DFT results

Zn3InGaO6 (R3m), at 12 GPa by DFT (PBEsol) → lattice constant a 3.223 Å, lattice constant c 40.58 Å, density 6.505 g/cm³, mean distance to the nearest neighbour 1.932 Å, shortest distance from In to its first shell of neighbours 2.145 Å, longest distance from In to its first shell of neighbours 2.151 Å
TiNb₂N₃ (#139), uniaxially strained by -1% along [110] by DFT (PBE) → lattice constant a 3.077 Å, lattice constant c 13.12 Å, density 7.374 g/cm³, mean distance to the nearest neighbour 2.139 Å, shortest distance from N to its first shell of neighbours 2.112 Å, longest distance from N to its first shell of neighbours 2.234 Å
AlBN₂ (#187) by PBE+D3(BJ) → lattice constant a 2.867 Å, lattice constant c 6.851 Å, density 2.241 g/cm³, mean distance to the nearest neighbour 1.655 Å
Ba₃MnGaO₆ (#167) by PBE+U → lattice constant a 10.28 Å, lattice constant c 11.22 Å
tetragonal CsPbI₃, biaxial ε∥ = -1.5%, (001) plane by DFT (PBEsol) → lattice constant a 8.462 Å, lattice constant c 6.412 Å, density 5.215 g/cm³, mean distance to the nearest neighbour 3.281 Å, shortest distance from Pb to its first shell of neighbours 3.123 Å, longest distance from Pb to its first shell of neighbours 3.206 Å [experimental value: unstrained CsPbI3 (β, tetragonal perovskite, P4/mbm): a = 8.827, c = 6.299 Å (high-temperature phase)]
Pb₂ZrTiO₆ (#25) by DFT (PBE) → lattice constant a 4.034 Å, lattice constant b 7.987 Å, lattice constant c 4.451 Å, density 7.520 g/cm³, mean distance to the nearest neighbour 2.044 Å, shortest distance from Pb to another atom 2.488 Å
Mn₆PtAl₂ (#189) by DFT (PBEsol) (remark: doubtful) → lattice constant a 6.912 Å, lattice constant c 2.554 Å, density 9.092 g/cm³, mean distance to the nearest neighbour 2.422 Å, shortest distance from Pt to its first shell of neighbours 2.456 Å, longest distance from Pt to its first shell of neighbours 2.554 Å
NiPt₃Pd₂Au₂ (#42) by DFT (PBE) → lattice constant a 5.535 Å, lattice constant b 9.395 Å, lattice constant c 9.638 Å, density 16.58 g/cm³, mean distance to the nearest neighbour 2.739 Å, shortest distance from Ni to its first shell of neighbours 2.702 Å
ScGaAlN₃ (#44), biaxial ε∥ = +1%, (001) plane by DFT (PBE) → lattice constant a 3.057 Å, lattice constant b 4.431 Å, lattice constant c 9.002 Å, density 5.003 g/cm³, mean distance to the nearest neighbour 2.094 Å, shortest distance from Ga to its first shell of neighbours 2.078 Å
Ga₄Sb₃As (#156) by DFT (PBE) → lattice constant a 4.303 Å, lattice constant c 14.18 Å, density 5.252 g/cm³, mean distance to the nearest neighbour 2.612 Å
AuCrTe2 (P-3m1), +2% biaxial strain in the (11-20) plane by DFT (PBE) → lattice constant a 4.361 Å, lattice constant c 6.019 Å, density 8.643 g/cm³, mean distance to the nearest neighbour 2.848 Å, shortest distance from Te to its first shell of neighbours 2.803 Å, longest distance from Te to its first shell of neighbours 3.041 Å
CdAs (#61), biaxial ε∥ = +1.6%, (001) plane by DFT (PBEsol) → lattice constant a 6.056 Å, lattice constant b 7.944 Å, lattice constant c 7.904 Å, density 6.544 g/cm³, mean distance to the nearest neighbour 2.556 Å, shortest distance from Cd to its first shell of neighbours 2.647 Å [experimental value: CdAs (Pbca): a = 5.993, b = 7.819, c = 8.011 Å (powder, X-ray diffraction, on the paper's own axes); unstrained CdAs (orthorhombic, Pbca): density = 6.63 g/cm³]
Sc2InAlN4 (C2/m) by DFT (PBE) → lattice constant a 10.34 Å, lattice constant b 3.177 Å, lattice constant c 5.521 Å, density 5.362 g/cm³, mean distance to the nearest neighbour 2.175 Å, β of the conventional cell 100.6 °
Ti2WPtSi4 (Pm), at 4 GPa by DFT (PBEsol) → lattice constant a 4.724 Å, lattice constant b 3.620 Å, lattice constant c 6.768 Å, density 8.522 g/cm³, mean distance to the nearest neighbour 2.457 Å, mean distance from the W site to its 11 nearest neighbours 2.731 Å
Li₂Co₃NbO₈ (#186), uniaxially strained by -1.2% along [112̄0] by DFT (PBE) → lattice constant a 5.764 Å, lattice constant c 9.372 Å, density 5.111 g/cm³, mean distance to the nearest neighbour 1.885 Å, shortest distance from Li to its first shell of neighbours 1.767 Å, longest distance from Li to its first shell of neighbours 2.026 Å
rock-salt LaSb (#225) by DFT (PBEsol) → lattice constant a 6.449 Å, density 6.457 g/cm³, mean distance to the nearest neighbour 3.224 Å [experimental value: a = 6.48 Å (NaCl type (B1))]